Simulation summary

Calculations on HgNa2S2SnTe2 [Fmm2] with TASK yield a computed direct gap E_g,dir of 1.086 eV.
With HSE06+D3, we obtain for C4H12Cl2PtS2 [P21/c] (pressurized to 1.5 GPa) a computed direct gap E_g,dir of 4.134 eV.
With rVV10, we obtain for C8H6Cl4 [P-1] (keeping the C8H6Br4 lattice) a computed direct gap E_g,dir of 3.274 eV.
With DFT-r2SCAN, we obtain for Al7As8In [Pmm2] a computed direct gap E_g,dir of 1.683 eV.
Calculations on RaSb2O6 [P-31m] with r²SCANh yield a computed direct gap E_g,dir of 4.528 eV.
With DFT (LDA), we obtain for Ba2CdO6U [Fm-3m] a computed direct gap E_g,dir of 1.874 eV.
Calculations on Sr3Hf2Se7 [I4/mmm] (on the lattice of Ba3Hf2Se7) with DFT-HSE06 yield a computed direct gap E_g,dir of 1.446 eV.
Calculations on K2NbO6Ta [Cm] (+2% uniaxial deformation along [001], cell otherwise fixed) with optB88-vdW yield a computed direct gap E_g,dir of 2.704 eV.
With DFT (LDA), we obtain for H3O4P [Cm] (pressurized to 2 GPa) a computed direct gap E_g,dir of 6.232 eV.
With revTPSS, we obtain for AgBa2O6Sb [I4/m] (under uniaxial strain of +1.2% in the [001] direction) a computed direct gap E_g,dir of 1.183 eV.
With PBEsol+D3, we obtain for AlGaIn2N4 [Imm2] (ε_biax = -1% in the (001) plane) a computed direct gap E_g,dir of 0.673 eV.
With SCAN, we obtain for AlAsInP [Cm] a computed direct gap E_g,dir of 1.445 eV.
With DFT-r2SCAN, we obtain for tetragonal LaO4V [I41/amd] a computed direct gap E_g,dir of 3.436 eV.
Calculations on Hg2MgTe4Zn [R3m] with GW (G0W0 from r²SCAN) yield a computed direct gap E_g,dir of 0.972 eV.
With DFT-HSE06, we obtain for As3Ga4InN2 [Imm2] a computed direct gap E_g,dir of 0.291 eV.
Calculations on Al3Ga4In3P4Sb6 [Cm] (pressurized to 6 GPa) with DFT-HSE06 yield a computed direct gap E_g,dir of 0.846 eV.
Experimentally, unstrained AgAlS2 (I-42d) has a band gap of 3.13 eV (single crystal, room-temperature gap). Calculations on AgAlS2 [Pna21] (under uniaxial strain of +3% in the [001] direction) with HSE12s yield a computed direct gap E_g,dir of 3.338 eV, a strain energy E_s of 5.271 meV atom⁻¹ and a uniaxial stress (+ tensile, − compressive) of 2.681 GPa.
With GW (G0W0 from HSE06), we obtain for HfKO6TiY [F-43m] (pressurized to 8 GPa) a computed direct gap E_g,dir of 4.420 eV.
With B3LYP, we obtain for OSr2Te [P4/nmm] (pressurized to 4 GPa) a computed direct gap E_g,dir of 3.180 eV and a median of the optical transition energies of 7.298 eV.
With DFT-HSE06, we obtain for Bi2Ge2Te5 [Cm] ((100)-plane biaxial strain: +1.6%, cell clamped out of plane) a computed direct gap E_g,dir of 0.567 eV, a strain energy E_s of 4.338 meV atom⁻¹ and an average in-plane stress (tensile positive) of 1.297 GPa.
With GW (G0W0 from r²SCAN), we obtain for B4In3O12Y [R32] (pressurized to 16 GPa) a computed direct gap E_g,dir of 6.675 eV.
With GFN1-xTB (tight binding), we obtain for Ti2Si5C7 [R3m] (-1.5% biaxial strain in the (0001) plane) a computed direct gap E_g,dir of 0.700 eV.
With DD-RSH-CAM, we obtain for C6H2Br4 [P21/c] a computed direct gap E_g,dir of 5.878 eV.
Calculations on AlGa3O14Sn4 [P1] (keeping the AlGa3Ge4O14 lattice) with HSE12s (remark: doubtful: a control may not isolate what it is meant to, or may not be quite as described) yield a computed direct gap E_g,dir of 3.345 eV.
Calculations on CuGaSTe [Cc] (ε_biax = +2% in the (001) plane) with DFT-r2SCAN yield a computed direct gap E_g,dir of 0.831 eV.
As measured, Ga0.2In0.8N (alloy, P63mc) has a band gap of 0.98 eV (film, 10 K, photoluminescence). With DFT-HSE06, we obtain for GaIn4N5 [I4/m] (under uniaxial strain of -0.8% in the [100] direction) a computed direct gap E_g,dir of 2.137 eV, a strain energy E_s of 0.639 meV atom⁻¹ and a uniaxial stress (+ tensile, − compressive) of -1.996 GPa.
With AM05, we obtain for AlClH4Na2O4 [P4/nmm] a computed direct gap E_g,dir of 4.667 eV.
With HSE06+D3(BJ), we obtain for C3H6N6O5 [P21/c] a computed direct gap E_g,dir of 3.385 eV.
Experimentally, Bi2Te2Se (R-3m) has a band gap of 0.3 eV. Calculations on tetradymite-type Bi2Te2Se [R-3m] with DD-r²SCANH yield a computed direct gap E_g,dir of 0.658 eV.
Calculations on C7H3IN4 [P21] with DFT (LDA) yield a computed direct gap E_g,dir of 2.652 eV.
Calculations on C3H9ClSi [P21/m] with SG4 yield a computed direct gap E_g,dir of 5.968 eV.
When unstrained O6V2Zn (C2/m) is measured, the smallest direct gap is 2.6 eV (powder, diffuse reflectance). With DFT-r2SCAN, we obtain for brannerite-type O6V2Zn (under uniaxial strain of -1% in the [001] direction) a computed direct gap E_g,dir of 2.470 eV.